{"formula": "Ba1 F4 Ni1", "sg": "#36", "xc": "PBEsol", "volume [Å³/atom]": 14.3, "lab value": "volume = 14.59 Å³/atom (296 K, diffraction)"}
{"formula": "C1 In1 S1 Sc1", "sg": "#156", "xc": "PBE+D3(BJ)", "lowest optical phonon at the zone centre (negative if imaginary) [cm⁻¹]": 76.96}
{"formula": "geikielite (MgTiO3)", "sg": "#148", "case": "under 2.5 GPa pressure", "xc": "GLLB-SC", "calculated smallest direct gap [eV]": 6.003, "lab value": "MgTiO3 (geikielite, R-3) at ambient pressure: band gap = 3.7 eV"}
{"formula": "ordered Ga0.5Al0.5N", "sg": "#156", "case": "using the InAlN2 cell parameters", "xc": "PBEsol0", "calculated band gap [eV]": 3.39}